{"formula": "C8H10N2", "sg": "P21/c, no. 14", "case": "external pressure of 6 GPa", "xc": "GW (G₀W₀@PBEsol)", "calculated energy gap [eV]": 8.3}
{"formula": "hexagonal dilithium peroxide", "case": "(10-10) biaxial strain, ε = -3%", "xc": "ωB97X", "calculated lowest direct band-gap energy E_dir [eV]": 10.39, "E_strained − E_unstrained [meV per atom]": 11.77, "mean in-plane stress (negative in compression) [GPa]": -6.223, "experiment": "unstrained LiO (P63/mmc): optical gap 3.0 eV (powder, 295 K, UV/Vis diffuse reflectance)"}
{"formula": "CdZn2SeTe2", "sg": "P3m1", "xc": "PBEsol", "B_0 [GPa]": 49}
{"formula": "Ta2P", "sg": "I4/mcm, no. 140", "xc": "PET-MAD-S 1.6 (machine-learned potential)", "V/N [Å^3/atom]": 15}
{"formula": "Sc5AlGaN7", "sg": "R3m, no. 160", "xc": "PET-OMat-S (machine-learned potential)", "remark": "without LO-TO splitting", "ω_max(Γ) [cm⁻¹]": 662}
{"formula": "HoCsSe2", "sg": "R-3m, no. 166", "xc": "HISS", "net spin moment [μB per atom]": 1.0}
{"formula": "Li4CdN2", "sg": "C2/m, no. 12", "case": "(0001) biaxial strain, ε_∥ = +2.4%, ε_⊥ = 0", "xc": "PBEsol", "calculated energy gap [eV]": 0.7}
{"formula": "Ca2SnN2", "sg": "C2/m, no. 12", "xc": "r²SCAN", "B_0 [GPa]": 81}
{"formula": "SrAu3Ga", "sg": "P4/nmm, no. 129", "xc": "GAM", "electronic DOS in a window of about ±0.2 eV centered on the Fermi energy [states/eV per atom]": 0.287}
{"formula": "ScSb3Se4Te2", "sg": "Cm, no. 8", "case": "-2% uniaxial strain parallel to [010]", "xc": "rev-vdW-DF2", "hole effective mass m_h* harmonically averaged over directions [m₀]": 0.364, "E_strained − E_unstrained [meV per atom]": 2.398, "σ_uniaxial (tensile > 0) [GPa]": -1.331}
{"formula": "Ag4Bi3SbO4S4", "sg": "I4mm, no. 107", "xc": "PBEsol", "hole effective mass m_h* harmonically averaged over directions [m₀]": 0.430}
{"formula": "LiLu2NbO6", "sg": "P21/c, no. 14", "case": "(010) biaxial strain, ε = +0.8%", "xc": "r²SCAN", "E_strained − E_unstrained [meV per atom]": 0.770, "mean in-plane stress (negative in compression) [GPa]": 1.323}